First-principles data

At the GGA-PBEsol level, Heusler TiCo2Al (space group Fm-3m) shows a density of states within about 0.4 eV of the Fermi level of 0.589 states/eV per atom, a spin polarisation near the Fermi level of 36.13 %, a largest spin moment on one atom of 0.547 μB, a magnetocrystalline anisotropy (positive for an easy axis) of 0.000 meV/atom, a magnetocrystalline anisotropy per volume (positive for an easy axis) of 0.000 MJ/m³ and an orbital moment of the most magnetic element of 0.013 μB. Experimentally, it has an ordered moment of 0.35 μB (for Co).
At the HSE level, rutile RuO2 shows a density of states within about 0.4 eV of the Fermi level of 0.225 states/eV per atom.